How well do first-principles methods describe C6H4Br2O (P21/c)?

Volume. Calculations give 12.88 Å³/atom with r2SCAN+rVV10. Measurements give 13.47 Å³/atom (150 K, diffraction).